DFT results

formula	symmetry	case	theory	remark	result	expt.
TaNbP<sub>2</sub>	#44	uniaxially strained by +1.5% along [010]	DFT-PBE	-	strain energy 2.716 meV atom⁻¹; uniaxial stress (tension positive) 3.502 GPa	-
Ga<sub>4</sub>Te<sub>3</sub>Se	#156	uniaxially strained by +1% along [0001]	DFT (r2SCAN)	doubtful	electron band mass 0.16 m₀	-
Cd<sub>3</sub>Al<sub>2</sub>O<sub>6</sub>	#160	-	SevenNet-0 (machine-learned potential)	-	lowest optical-branch frequency at the BZ center (negative for an imaginary mode) 28.87 cm^-1	-
HfTi4C2N3	R3m	+0.5% biaxial strain in the (0001) plane	DFT (r2SCAN)	-	out-of-plane strain normal to (0001) -0.266 %	-
CdZnO<sub>2</sub>	#160	-	SevenNet-0 (machine-learned potential)	-	average volume per atom 14.6 Å³/atom	-
SnGeSi6	R3m	+3.6% biaxial strain in the (0001) plane	GFN1-xTB (tight binding)	-	lowest optical-branch frequency at the BZ center (negative for an imaginary mode) 71.94 cm^-1	-
AlBAsSb	#25	-	PET-OMat-S (machine-learned potential)	-	formation enthalpy 0.16 eV per atom	-
Nb<sub>2</sub>TaPdSi<sub>4</sub>	#6	-	rev-vdW-DF2	-	electronic DOS in a window of about ±0.2 eV centered on the Fermi energy 0.434 states/eV per atom	-
ThSi	P63/mmc	+3% uniaxial strain along [0001]	DFT (r2SCAN)	without LO-TO splitting	highest Γ-point phonon frequency 262 cm^-1	-
HZO (HfZrO<sub>4</sub>)	#115	-	vdW-DF-cx	-	electron band mass 0.82 m₀	-
CdHgS<sub>2</sub>	#160	-	DFT-PBE	without LO-TO splitting	highest Γ-point phonon frequency 275 cm^-1	-
AgCrP<sub>2</sub>Se<sub>6</sub>	-	isolated sheet, uniaxially strained in-plane by +2.4%, normal to a shortest lattice vector	hybrid DFT (HSE06)	-	largest atomic spin magnetic moment 3.133 μ_B	-
SrZrO<sub>2</sub>I<sub>2</sub>	#99	-	SevenNet-0+D3(BJ) (machine-learned potential)	-	lowest optical-branch frequency at the BZ center (negative for an imaginary mode) 55.07 cm^-1	-
scandium tantalate (ScTaO<sub>4</sub>)	#119	-	RPBE	doubtful: it includes the strain energy of another functional's geometry	formation enthalpy -3.05 eV per atom	-
MnFeCo2	I-4m2	on the lattice of MnFePt2	r2SCAN+rVV10	-	electronic DOS in a window of about ±0.2 eV centered on the Fermi energy 1.046 states/eV per atom; Fermi-surface average of v<sub>F</sub> 2.425 10⁵ m/s; degree of spin polarisation around E<sub>F</sub> -44.16 %; largest atomic spin magnetic moment 3.682 μ_B	-
KBe<sub>2</sub>BO<sub>3</sub>F<sub>2</sub>	#155	under 10 GPa	DFT-PBEsol	doubtful	electron band mass 3.55 m₀	-
titanium dioxide (TiO<sub>2</sub>)	#180	-	hybrid DFT (HSE06)	-	calculated minimum direct energy gap 5.147 eV	TiO2 (anatase, I41/amd): smallest direct gap = 3.98 eV (experiment quoted from earlier work)
Hf3Ta3C4	P-3m1	at 5 GPa	DFT-PBE	-	electronic DOS in a window of about ±0.2 eV centered on the Fermi energy 0.437 states/eV per atom	-
InSb<sub>3</sub>Se<sub>6</sub>	#160	-	DFT (r2SCAN)	doubtful: the gap is so narrow that the bands may be inverted	directionally averaged hole effective mass (harmonic mean) 0.335 m₀	-
NbMoN<sub>2</sub>	#187	-	DFT-PBEsol	-	unit-cell edge length a 2.932 Å; c 5.447 Å; mass density 8.881 g/cm^3; average nearest-neighbour interatomic distance 2.165 Å; shortest Mo–neighbor distance in the first coordination shell 2.157 Å; maximum distance from Mo to its first-shell neighbors 2.157 Å	-
W<sub>2</sub>MoO<sub>9</sub>	#123	-	WC	-	electronic DOS in a window of about ±0.4 eV centered on the Fermi energy 0.274 states/eV per atom	-
LiCaAuAl	#216	-	SevenNet-l3i5 (machine-learned potential)	without LO-TO splitting	highest Γ-point phonon frequency 305 cm^-1	-
InGaN2	P4/mmm	at 20 GPa	DFT-PBE	-	calculated bandgap energy 0.00 eV	In0.5Ga0.5N (alloy, wurtzite, P63mc): band gap = 1.75 eV (film, 295 K, optical absorption)
WVSeTe<sub>3</sub>	#156	same cell size and shape as WMoSeTe<sub>3</sub>	DFT (LDA)	-	largest atomic spin magnetic moment 0.656 μ_B	-